Simulation summary

Within r²SCAN, Al2SSe2 [I41md] (-2.4% uniaxial strain along [110]) is found to have a hole mass (harmonic mean over directions) of 0.670 m_e, an energy relative to the unstrained cell of 0.669 meV/atom and a uniaxial stress, positive in tension of -0.304 GPa.

When O2Si (P3121) is measured, the volume is 12.62 Å³/atom (diffraction). fluorite-type O2Si was studied in HSE, where its volume equals 7.6 Å³ per atom.

Within r²SCAN, Ir5NiSe8 [F-43m] (on the lattice of Co5NiSe8) is found to have a mean distance to the nearest neighbour of 2.262 Å and a mean distance from the Ir site to its first shell of neighbours of 2.385 Å.

Within r²SCAN, Ga2Se2Te [I41md] (+1% biaxial strain in the (100) plane) (remark: doubtful) is found to have a mean electron effective mass of 0.42 electron masses.